Computed values

[PBEsol] SiO2: α-quartz with 1 O and 1 P added, and 1 Si removed, in charge state +1, structure 92e54c: E − E_start = -0.22 eV
[r2SCAN meta-GGA] orthorhombic Ca3GeO4Cl2 in Pnma: V/N = 17.2 Å³ per atom; vs observed: volume = 17.28 Å³/atom (295 K, diffraction)
[r2SCAN meta-GGA] monoclinic Ta2Ti5C2N6 in C2/m: computed band gap = 0.00 eV
[HSE06, with the vacuum from r2SCAN] (01-11) trigonal Sc2O2Se surface in P-3m1: ionization energy (HSE06) = 5.29 eV, HSE06 electron affinity = 3.18 eV
[r2SCAN meta-GGA] fergusonite TaLuO4 in C2/c (remark: without LO-TO splitting): highest Γ-point phonon frequency = 824 cm⁻¹
[HSE06 hybrid DFT] rhombohedral Al3GaO6 in R3: computed band gap = 6.82 eV; vs observed: Al3GaO6 (alloy, R-3c): band gap = 7.88 eV (film, XPS energy-loss onset)
[HSE06, with the vacuum from r2SCAN+rVV10] (10-10) 2H-CoAgO2 surface in P63/mmc: ionization energy (HSE06) = 6.45 eV, electron affinity χ of the lowest-energy surface calculated with HSE06 = 3.69 eV
[r2SCAN linear response, Monte Carlo] orthorhombic MnIBr in P2221, transition: Néel: Néel temperature from linear-response theory = 132 K